Computed values

Q: What does HSE06 hybrid DFT give for B₉O (C2/m, monoclinic)?
A: The calculated band gap is 2.69 eV.

Q: What does r2SCAN+rVV10 give for LiReO4 (I-4)?
A: The calculated band gap is 5.01 eV.

Task: estimate the HSE06 hybrid DFT result for radium lanthanum tantalum oxide (Ra₂LaTaO₆) (C2/m, monoclinic).
Answer: calculated band gap 4.99 eV

Q: What does r2SCAN meta-GGA give for cesium potassium iron oxide (Cs₂K₄Fe₂O₅) (C2/m, monoclinic)?
A: The calculated band gap is 2.08 eV.

Task: estimate the r2SCAN+D4 result for Cl2O4 (P21/m).
Answer: calculated band gap 3.25 eV

Task: estimate the HSE06 hybrid DFT result for ordered K₀.₅Na₀.₅F (Fd-3m, cubic).
Answer: calculated band gap 8.32 eV

Task: estimate the r2SCAN meta-GGA result for zirconium platinum beryllium silicide (Zr₃Pt₃BeSi₂) (P-62m, hexagonal) (non-spin-polarized).
Answer: calculated band gap 0.00 eV

Q: What does G0W0 with spin-orbit coupling give for cesium gold sulfide (CsAu₃S₂) (P-3m1, trigonal)?
A: The calculated band gap is 2.97 eV.

Q: What does HSE06 hybrid DFT give for TiBrF3 (P4/mmm)?
A: The calculated band gap is 0.92 eV.

Q: What does r2SCAN meta-GGA give for europium iridium arsenide (EuIr₂As₂) (I4/mmm, tetragonal)?
A: The calculated band gap is 0.00 eV.

Q: What does r2SCAN meta-GGA give for tantalum ruthenium phosphide (TaRuP) (Pnma, orthorhombic)?
A: The calculated band gap is 0.00 eV.

Q: What does HSE06 hybrid DFT give for potassium thallium iodide (KTlI₂) (Amm2, orthorhombic)?
A: The calculated band gap is 2.62 eV.

Task: estimate the DFT (PBEsol) result for cobalt nickel hydride (CoNi₃H) (Pm-3m, cubic).
Answer: calculated band gap 0.00 eV

Experiment gives YCuOSe (P4/nmm) an optical gap of 2.58 eV (polycrystal, bulk).
Q: What does r2SCANh give for YCuOSe (P4/nmm, tetragonal)?
A: The calculated band gap is 2.45 eV.

Task: estimate the HSE06 hybrid DFT result for barium lanthanum zinc sulfide (BaLa₂ZnS₅) (I4/mcm, tetragonal).
Answer: calculated band gap 2.29 eV

Task: estimate the r2SCAN+rVV10 result for thallium zirconium sulfide (Tl₂ZrS₃) (P2₁/m, monoclinic).
Answer: calculated band gap 1.02 eV

Task: estimate the HSE06 hybrid DFT result for Ba2PtTiSe6 (P-3m1).
Answer: calculated band gap 0.76 eV

Q: What does r2SCAN meta-GGA give for rubidium potassium iron oxide (RbK₂FeO₅) (I4/mcm, tetragonal)?
A: The calculated band gap is 1.15 eV.

Task: estimate the HSE06 hybrid DFT result for Ba2IrH5 (I4mm).
Answer: calculated band gap 0.80 eV

Q: What does r2SCAN meta-GGA give for Pa2As3 (P4/nmm)?
A: The calculated band gap is 0.00 eV.

Task: estimate the r2SCAN meta-GGA result for barium chromium nitride (Ba₃Cr₃N₈) (P3m1, trigonal).
Answer: calculated band gap 0.00 eV

Task: estimate the r2SCANh result for Ra₂SrTeF₄ (P4/mmm, tetragonal).
Answer: calculated band gap 3.30 eV

Task: estimate the r2SCAN meta-GGA result for Mg2V2O7 (P-31m).
Answer: calculated band gap 3.63 eV

In the lab, MgTe (F-43m) shows a band gap of 3.5 eV (quoted in the Experimental column of Table 1).
Task: estimate the HSE06 hybrid DFT result for rock-salt magnesium telluride.
Answer: calculated band gap 1.07 eV

Q: What does r2SCAN meta-GGA give for BeB₄C₂N₂ (P1, triclinic)?
A: The calculated band gap is 2.59 eV.

Task: estimate the HSE06 hybrid DFT result for Li₃Ca₃AsP₂ (P-62m, hexagonal).
Answer: calculated band gap 2.03 eV

Q: What does HSE06 hybrid DFT give for NH₄SnN₂I₃ (R3m, rhombohedral)?
A: The calculated band gap is 2.53 eV.

Q: What does HSE06 hybrid DFT give for potassium thallium oxide (KTlO₂) (R-3m, rhombohedral)?
A: The calculated band gap is 2.14 eV.

Q: What does r2SCAN meta-GGA give for BaRh₂PbBi intermetallic (I4mm, tetragonal)?
A: The calculated band gap is 0.00 eV.

Task: estimate the r2SCAN meta-GGA result for ordered W₀.₅Mo₀.₅Te₂ (P-6m2, hexagonal).
Answer: calculated band gap 0.92 eV

Task: estimate the r2SCAN meta-GGA result for MnCoZnGe (F-43m).
Answer: calculated band gap 0.00 eV

Q: What does r2SCAN meta-GGA give for yttrium magnesium boride (YMgB₈) (Pmc2₁, orthorhombic)?
A: The calculated band gap is 0.00 eV.